First-principles data

bcc Li was studied in r²SCAN, where its mean atomic volume equals 21 A^3/atom. Experiment gives it a volume of 21.61 Å³/atom (293 K, diffraction). YTaSe4 in P2/c was studied in DFT-LDA, where its mean atomic volume equals 24 A^3/atom.